| Crystal | Symmetry | System | Method | Cell volume per atom [A^3/atom] | experimental value |
|---|---|---|---|---|---|
| PbSeSnTe | P4/mmm, No. 123 | -3% biaxial strain in the (001) plane | DFT (PBE) | 30.1 | - |
| BLiSe$_{2}$ | Cm, No. 8 | at 10 GPa | DFT (PBE) | 15.9 | - |
| cubic O$_{3}$SrTi | - | -0.8% biaxial strain in the (001) plane | PET-OMAD-S (machine-learned potential) | 11.6 | unstrained O3SrTi (Pm-3m): volume = 11.85 Å³/atom (diffraction) |
| ordered BaNb$_{0.5}$Ta$_{0.5}$O$_{3}$ | P4/mmm, No. 123 | - | MACE-MPA-0 (machine-learned potential) | 14.2 | - |
| Fe3GaN | Pm-3m | - | r2SCAN meta-GGA | 10.1 | - |
| BrCs$_{3}$I$_{2}$ | C2/m, No. 12 | +2% biaxial strain in the (010) plane | DFT (PBEsol) | 44.6 | - |
| MnO$_{6}$Sr$_{2}$Ti | P4/mmm, No. 123 | P4/mmm order with 67% unlike pairs | DFT-LDA | 11.0 | - |
| sphalerite-type CdSe | - | +3% uniaxial strain along [001] | r2SCAN meta-GGA | 28.9 | unstrained CdSe (P63mc): volume = 28.05 Å³/atom (diffraction) |
| Eu$_{2}$MnO$_{7}$Si$_{2}$ | P$\bar{4}$2$_{1}$m, No. 113 | - | PBE+U | 14.8 | volume = 14.25 Å³/atom (293 K, diffraction) |
| TaVS5 | Pm | - | PET-MAD-S 1.6 (machine-learned potential) | 20.9 | - |
| Al$_{3}$N$_{6}$Sc$_{2}$Y | C2/m, No. 12 | -2% biaxial strain in the (001) plane | PET-OMAD-S (machine-learned potential) | 10.1 | - |
| Pd | Fm-3m | - | GFN1-xTB (tight binding) | 15.8 | volume = 14.75 Å³/atom (diffraction) |
| ordered ZnSe$_{0.5}$Te$_{0.5}$ | Cm, No. 8 | - | PET-OMat-S (machine-learned potential) | 26.6 | - |
| In$_{3}$O$_{6}$Sc | R3, No. 146 | -3% biaxial strain in the (0001) plane | PET-MAD-S 1.6 (machine-learned potential) | 12.1 | - |
| TeI2 | P42/mnm | - | r²SCAN+D4 | 49.8 | - |
| ordered W$_{0.5}$Mo$_{0.5}$O$_{3}$ | P2$_{1}$, No. 4 | +3% uniaxial strain along [100] | DFT (PBEsol) | 13.9 | - |
| FeB-type SiTi | Pnma, No. 62 | +1.5% biaxial strain in the (001) plane | DFT (PBE) | 15.3 | - |
| N$_{2}$SSeZr | I$\bar{4}$m2, No. 119 | - | DFT (PBEsol) | 15.6 | - |
| Al$_{2}$O$_{5}$Sn | Cmcm, No. 63 | -0.8% biaxial strain in the (001) plane | DFT (PBEsol) | 11.0 | - |
| AsFeNi$_{2}$O$_{6}$ | R3, No. 146 | - | MACE-MPA-0 (machine-learned potential) | 10.0 | - |
| zinc-blende AlP | F$\bar{4}$3m, No. 216 | +2% biaxial strain in the (111) plane | PET-OMat-S (machine-learned potential) | 21.5 | - |
| RbYOTe | Pmm2 | -2.25% biaxial strain in the (001) plane | DFT (PBEsol) | 32.2 | - |
| ordered Mg$_{0.4}$Zn$_{0.6}$S | R3m, No. 160 | - | DFT (PBEsol) | 20.5 | - |
| CoNb2O6 | P42/mnm | - | DFT (PBE) | 11.7 | CoNb2O6 (Pbcn): volume = 11.32 Å³/atom (diffraction) |
| AlGeIn | P6$_{3}$/mmc, No. 194 | at 6 GPa | DFT (PBEsol) | 18.8 | - |
| Ga3AlN4 | P3m1 | +2.4% biaxial strain in the (10-10) plane | GFN1-xTB (tight binding) | 13.2 | - |
| half-Heusler RuSbV | - | - | r²SCAN+SOC | 18.1 | - |
| GeO$_{6}$PbSiSr | Pmmm, No. 47 | +3% biaxial strain in the (001) plane | PBE+D3(BJ) | 11.4 | - |
| ordered Ru$_{2}$Hf$_{0.5}$Zr$_{0.5}$Si$_{2}$ | P4/mmm, No. 123 | - | SCAN | 15.2 | - |
| Hf4Zr2SiGeO16 | P-4m2 | - | MACE-MPA-0+D3(BJ) (machine-learned potential) | 12.4 | - |
| ordered Nb$_{0.25}$Ta$_{0.75}$Si | Pmmm, No. 47 | - | PET-OMAD-S (machine-learned potential) | 15.4 | - |
| BaIrO$_{4}$Sr | I4mm, No. 107 | -1.5% uniaxial strain along [100] | DFT (PBE) | 15.1 | - |